| compound | space group | system | method | result | experiment |
|---|---|---|---|---|---|
| Fe2TeSeS2 | Pm | at 4 GPa | r²SCAN | lattice constant a 4.769 Å; lattice constant b 3.531 Å; lattice constant c 5.683 Å; density 6.656 g/cm³; mean distance to the nearest neighbour 2.292 Å; shortest distance from Se to its first shell of neighbours 2.323 Å | - |
| Sn2TiTe2Se4 | C2/m | -2% biaxial strain in the (001) plane | r2SCAN+rVV10 | lattice constant a 6.702 Å; lattice constant b 11.32 Å; lattice constant c 6.440 Å; density 5.826 g/cm³; mean distance to the nearest neighbour 2.653 Å; shortest distance from Sn to its first shell of neighbours 2.683 Å | - |
| RuPt5 | C2/m | at 16 GPa | r²SCAN | lattice constant a 9.006 Å; lattice constant b 2.721 Å; lattice constant c 7.716 Å; density 20.90 g/cm³; mean distance to the nearest neighbour 2.690 Å; mean distance from the Ru site to its 12 nearest neighbours 2.699 Å | - |
| Ru2CoSb | Fm-3m | biaxial ε∥ = +2%, (111) plane | PBEsol | lattice constant a 6.151 Å; density 10.94 g/cm³; mean distance to the nearest neighbour 2.594 Å; shortest distance from Ru to its first shell of neighbours 2.588 Å; longest distance from Ru to its first shell of neighbours 2.688 Å; strain normal to the (111) plane -1.536 % | - |
| hexagonal FeGe | - | - | r²SCAN | lattice constant a 4.986 Å; lattice constant c 4.111 Å; density 7.231 g/cm³; mean distance to the nearest neighbour 2.498 Å | a = 4.983, c = 4.049 Å (B35 (CoSn-type) kagome, above CDW transition, single crystal, 150 K, synchrotron single-crystal XRD) |
| Ni4CoY2Ge3 | P-4m2 | - | PBEsol | lattice constant a 3.954 Å; lattice constant c 9.663 Å; density 7.579 g/cm³; mean distance to the nearest neighbour 2.469 Å | - |
| gamma-Ni2SiO4 | - | under an applied pressure of 20 GPa | HSE06 | lattice constant a 7.848 Å; density 5.756 g/cm³; mean distance to the nearest neighbour 1.734 Å; shortest distance from O to its first shell of neighbours 1.626 Å; longest distance from O to its first shell of neighbours 1.626 Å; change in volume -7.268 % | Ni2SiO4 (Fd-3m) at ambient pressure: a = 8.044 Å (single crystal, 296 K, single-crystal X-ray diffraction at 23 C); Ni2SiO4 (spinel, Fd-3m) at ambient pressure: density = 5.351 g/cm³ (single crystal, 298 K) |
| IrRh2Fe3Co2 | Fmmm | - | PBEsol | lattice constant a 7.158 Å; lattice constant b 7.304 Å; lattice constant c 7.348 Å; density 11.82 g/cm³; mean distance to the nearest neighbour 2.557 Å | - |
| GaAl4P4As | R3m | - | r²SCAN | lattice constant a 3.895 Å; lattice constant c 47.72 Å; density 2.992 g/cm³; mean distance to the nearest neighbour 2.374 Å; shortest distance from Ga to its first shell of neighbours 2.368 Å; longest distance from Ga to its first shell of neighbours 2.380 Å | - |
| Y2CuAgSe4 | Pm | -1.2% biaxial strain in the (001) plane | r²SCAN | lattice constant a 6.520 Å; lattice constant b 4.100 Å; lattice constant c 7.283 Å; density 5.673 g/cm³; mean distance to the nearest neighbour 2.561 Å; shortest distance from Ag to its first shell of neighbours 2.560 Å | - |
| Sc5GeSeS4 | C2/m | biaxial ε∥ = +3.6%, (010) plane | r²SCAN | lattice constant a 12.33 Å; lattice constant b 5.202 Å; lattice constant c 7.789 Å; density 3.537 g/cm³; mean distance to the nearest neighbour 2.614 Å; shortest distance from Se to its first shell of neighbours 2.699 Å | - |
| LiNbWO6 | P-421m | - | HSE06 | lattice constant a 4.677 Å; lattice constant c 9.291 Å; density 6.204 g/cm³; mean distance to the nearest neighbour 1.881 Å | a = 4.682, c = 9.275 Å (diffraction) |